First-principles data

We ran DFT-HSE06 on BaHfSb₂O₈ (C2/m) (-0.75% biaxial strain in the (001) plane) and found that its lattice constant a is 8.809 Å, its lattice constant b is 5.881 Å, its lattice constant c is 8.040 Å, its density is 5.485 g/cm³, its mean distance to the nearest neighbour is 1.950 Å and its shortest distance from Hf to its first shell of neighbours is 2.022 Å. As measured, PuB2C (R-3m) has a = 6.509, c = 10.818 Å (ThB2C-type rhombohedral, single crystal, 295 K, hexagonal setting, single-crystal X-ray diffraction). When PuB2C (R-3m) is calculated with DFT-PBEsol, the lattice constant a is 6.528 Å, the lattice constant c is 10.61 Å, the density is 10.60 g/cm³, the mean distance to the nearest neighbour is 1.735 Å, the shortest distance from B to its first shell of neighbours is 1.486 Å and the longest distance from B to its first shell of neighbours is 1.486 Å. Measurements on CaF2 (fluorite, Fm-3m) find a density of 3.2 g/cm³. We ran DFT-PBEsol on CaF2 (P42/mnm) and found that its lattice constant a is 5.158 Å, its lattice constant c is 3.547 Å, its density is 2.747 g/cm³ and its mean distance to the nearest neighbour is 2.244 Å. We ran DFT-r2SCAN on InGa6Sb5As2 (R3m) (+3% biaxial strain in the (0001) plane) and found that its lattice constant a is 4.421 Å, its lattice constant c is 72.58 Å, its density is 5.238 g/cm³, its mean distance to the nearest neighbour is 2.606 Å, its shortest distance from In to its first shell of neighbours is 2.689 Å and its longest distance from In to its first shell of neighbours is 2.837 Å. We ran DFT-r2SCAN on MgInVCl₆ (P312) and found that its lattice constant a is 6.379 Å, its lattice constant c is 6.524 Å, its density is 2.909 g/cm³ and its mean distance to the nearest neighbour is 2.485 Å. Experimentally, ZrTe5 (orthorhombic Cmcm) has a = 3.98, b = 14.5, c = 13.72 Å (earlier experimental structure determination, on the paper's own axes). Experimentally, unstrained ZrTe5 (Cmcm) has a density of 6.102 g/cm³ (X-ray lattice constants). When ZrTe₅ (Cmcm) (+1.5% uniaxial strain along [001]) is calculated with r2SCAN+D3(BJ), the lattice constant a is 4.000 Å, the lattice constant b is 14.73 Å, the lattice constant c is 13.88 Å, the density is 5.922 g/cm³, the mean distance to the nearest neighbour is 2.883 Å and the shortest distance from Zr to its first shell of neighbours is 2.961 Å. When WRu4Co3 (Cmm2) (at 1.5 GPa) is calculated with DFT-PBEsol, the lattice constant a is 5.261 Å, the lattice constant b is 8.254 Å, the lattice constant c is 4.571 Å, the density is 12.80 g/cm³, the mean distance to the nearest neighbour is 2.533 Å and the mean distance from the W site to its 12 nearest neighbours is 2.614 Å. Measurements on Ba2IrO4 (I4/mmm) find a = 4.03, c = 13.333 Å (K2NiF4-type layered perovskite, tetragonal). When Ba₂IrO₄ (I4/mmm) is calculated with DFT-r2SCAN, the lattice constant a is 4.009 Å, the lattice constant c is 13.36 Å, the density is 8.211 g/cm³, the mean distance to the nearest neighbour is 2.213 Å, the shortest distance from Ir to its first shell of neighbours is 2.005 Å and the longest distance from Ir to its first shell of neighbours is 2.061 Å. We ran DFT-r2SCAN on CaHF (P4/nmm) and found that its lattice constant a is 3.850 Å, its lattice constant c is 5.435 Å, its density is 2.477 g/cm³ and its mean distance to the nearest neighbour is 2.355 Å. When Y₂Ga₄ScAlN₈ (Amm2) (-1% uniaxial strain along [001]) is calculated with DFT-HSE06, the lattice constant a is 6.850 Å, the lattice constant b is 6.768 Å, the lattice constant c is 9.007 Å, the density is 5.096 g/cm³, the mean distance to the nearest neighbour is 1.984 Å and the shortest distance from Sc to its first shell of neighbours is 2.028 Å. Experimentally, MnB4 (monoclinic) has a density of 4.45 g/cm³ (theoretical density from lattice). We ran DFT-PBEsol on MnB4 (Pnnm) and found that its lattice constant a is 4.567 Å, its lattice constant b is 5.334 Å, its lattice constant c is 2.919 Å, its density is 4.585 g/cm³, its mean distance to the nearest neighbour is 1.769 Å and its shortest distance from Mn to its first shell of neighbours is 2.002 Å. When Sc₄TeS₂ (Cmcm) is calculated with DFT-r2SCAN, the lattice constant a is 3.751 Å, the lattice constant b is 12.24 Å, the lattice constant c is 12.49 Å, the density is 4.305 g/cm³, the mean distance to the nearest neighbour is 2.567 Å and the shortest distance from Sc to its first shell of neighbours is 2.486 Å.